Compound & Space group & Method & ε$_{s}$ & observed \\
\hline
NbKB$_{2}$O$_{6}$ & No. 8 & r2SCAN meta-GGA & 13 & - \\
LuSeCl & No. 11 & DFT (PBE) & 8 & - \\
AlGaCu$_{2}$S$_{4}$ & No. 82 & r2SCAN meta-GGA & 9 & - \\
jeppeite (K2Ti6O13) & C2/m & HSE06 hybrid DFT & 34 & - \\
AgRb$_{3}$O & No. 221 & r2SCAN meta-GGA & 15 & - \\
Li$_{2}$LaO$_{3}$H & No. 11 & r2SCAN meta-GGA & 15 & - \\
Sc$_{2}$(CN$_{2}$)$_{3}$ (scandium carbodiimide) & No. 12 & r2SCAN+rVV10 & 11 & - \\
ZrTi2S6 & C2/m & r2SCAN+rVV10 & 71 & - \\
K$_{2}$GeF$_{6}$ (potassium germanium fluoride) & No. 164 & r2SCAN+rVV10 & 6 & - \\
Al$_{2}$Cs$_{2}$As$_{2}$O$_{7}$ & No. 44 & r2SCAN meta-GGA & 7 & - \\
LiYS2 & R-3m & r2SCAN meta-GGA & 18 & - \\
Zn$_{2}$SrAs$_{2}$ & No. 164 & r2SCAN meta-GGA & 18 & - \\
AgTaO$_{3}$ (silver tantalate) & No. 2 & r2SCAN meta-GGA & 21 & AgTaO3 (R3c): static permittivity 150 (powder, dielectric measurement at 1 MHz) \\
Ga$_{4}$ZnP$_{4}$S & No. 44 & r2SCAN meta-GGA & 11 & - \\
α-tellurium(IV) oxide & - & r2SCAN+D4 & 22 & static permittivity 23.4 (single crystal, 298 K) \\
NbScSr$_{2}$O$_{6}$ & No. 14 & r2SCAN meta-GGA & 39 & - \\
Cs2HfCl6 & Fm-3m & r2SCAN+rVV10 & 6 & - \\
Ta$_{2}$Ba$_{2}$O$_{7}$ & No. 63 & r2SCAN+rVV10 & 70 & - \\
TlHClF & No. 46 & r2SCAN meta-GGA & 14 & - \\
BaB$_{2}$P$_{4}$ & No. 5 & r2SCAN+rVV10 & 11 & - \\
MoWO$_{6}$ & No. 7 & r2SCAN meta-GGA & 26 & - \\
RhAlCu$_{2}$O$_{4}$ & No. 12 & r2SCAN meta-GGA & 10 & - \\
PbGe$_{2}$Br$_{3}$Cl$_{3}$ & No. 143 & r2SCAN+rVV10 & 25 & - \\
TlBiSe$_{2}$ (thallium bismuth diselenide) & No. 166 & r2SCAN+rVV10 & 85 & - \\
Li$_{2}$CN$_{2}$ (dilithium cyanamide) & No. 139 & r2SCAN meta-GGA & 5 & - \\
Re$_{2}$TlLiO$_{8}$ & No. 147 & r2SCAN+rVV10 & 8 & - \\
BiThO$_{6}$I & No. 29 & r2SCAN+D4 & 28 & - \\
CuBO2 & Cc & HSE06 hybrid DFT & 4 & - \\
Zn$_{2}$BiNaTe$_{4}$ & No. 164 & r2SCAN+rVV10 & 25 & - \\
cubic KSF & No. 225 & r2SCAN meta-GGA & 5 & - \\
Th$_{2}$Rb$_{2}$O$_{5}$ & No. 12 & DFT (PBE) & 16 & - \\
AsSeI & No. 14 & r2SCAN+rVV10 & 18 & - \\